Calculated properties

PBEsol predicts that fcc ScH₂ has a phonon-limited resistivity at 300 K of 11.2 μΩ cm.

PBEsol gives cubic NbC a phonon-limited resistivity at 300 K of 17.9 μΩ cm. As measured, it has a resistivity of 19 μΩ cm.

r2SCAN gives ZrTiC₂ (P4/mmm) (1/1 superlattice) a phonon-limited resistivity at 300 K of 25.9 μΩ cm.

PBEsol gives Ti2WAl5 (P4/mmm) a phonon-limited resistivity at 300 K of 33.2 μΩ cm.

PBEsol gives NiSi₂ (Fm3̄m) a phonon-limited resistivity at 300 K of 11.1 μΩ cm. When it is measured, the resistivity is 50 μΩ cm (approximate).

PBEsol predicts that B2 AuY (Pm-3m) (remark: doubtful) has a phonon-limited resistivity at 300 K of 29.1 μΩ cm.

PBEsol gives HfWTiC₃ (P3m1) a phonon-limited resistivity at 300 K of 69.4 μΩ cm.

PBEsol gives hexagonal NiSe a phonon-limited resistivity at 300 K of 25.6 μΩ cm.

PBEsol gives face-centered cubic Ti (biaxially strained by +1.6% in the (111) plane) a phonon-limited resistivity at 300 K of 38.2 μΩ cm. Experimentally, unstrained Ti (P63/mmc) has a resistivity of 43.1 μΩ cm (295 K, ideal resistivity).

r2SCAN predicts that Ag (Fm-3m) (at 15 GPa) has a phonon-limited resistivity at 300 K of 1.2 μΩ cm. As measured, Ag (Fm-3m) at ambient pressure has a resistivity of 1.6 μΩ cm (300 K).

PBEsol predicts that CuAl₃ (I4/mmm) has a phonon-limited resistivity at 300 K of 4.8 μΩ cm.

r2SCAN gives CsCl-type RuAl (shear strain of +4.5% between the [110] and [001] directions) a phonon-limited resistivity at 300 K of 7.2 μΩ cm. Experimentally, unstrained RuAl (Pm-3m) has a resistivity of 14.3 μΩ cm (polycrystal, 300 K, van der Pauw).

r2SCAN predicts that CsCl-type YZn has a phonon-limited resistivity at 300 K of 40.1 μΩ cm. Measurements on it find a resistivity of 30 μΩ cm (β' (ordered beta-brass type), single crystal, 298 K, approximate value).

PBEsol gives NaTl-type LiZn (Fd-3m) (+1.8% shear strain between [001] and [110]) a phonon-limited resistivity at 300 K of 7.4 μΩ cm.

r2SCAN predicts that CsCl-type TiRu has a phonon-limited resistivity at 300 K of 5.3 μΩ cm.

PBEsol gives cubic Laves phase HfZn₂ a phonon-limited resistivity at 300 K of 68.9 μΩ cm.

r2SCAN predicts that B2 ScCu (Pm-3m) has a phonon-limited resistivity at 300 K of 22.1 μΩ cm.

r2SCAN predicts that AlB2-type TaB₂ has a phonon-limited resistivity at 300 K of 11.7 μΩ cm. In experiments on it, the resistivity is 14 μΩ cm.

PBEsol predicts that B2 ScAg (5 GPa) has a phonon-limited resistivity at 300 K of 20.7 μΩ cm.

PBEsol gives VTiSi₄ (F222) a phonon-limited resistivity at 300 K of 14.2 μΩ cm.

r2SCAN gives bcc Rb a phonon-limited resistivity at 300 K of 5.0 μΩ cm. Measurements on it find a resistivity of 12.5 μΩ cm (bcc, 293.15 K).

r2SCAN gives fcc Pd a phonon-limited resistivity at 300 K of 9.6 μΩ cm. As measured, it has a resistivity of 10.7 μΩ cm (99.9% purity).

PBEsol gives rutile-type IrO₂ (biaxially strained by -2.4% in the (001) plane) a phonon-limited resistivity at 300 K of 7.2 μΩ cm. When unstrained IrO2 (rutile, P42/mnm) is measured, the resistivity is 49 μΩ cm (300 K).

PBEsol gives Mo₂CSi (P6̄m2) a phonon-limited resistivity at 300 K of 20.8 μΩ cm.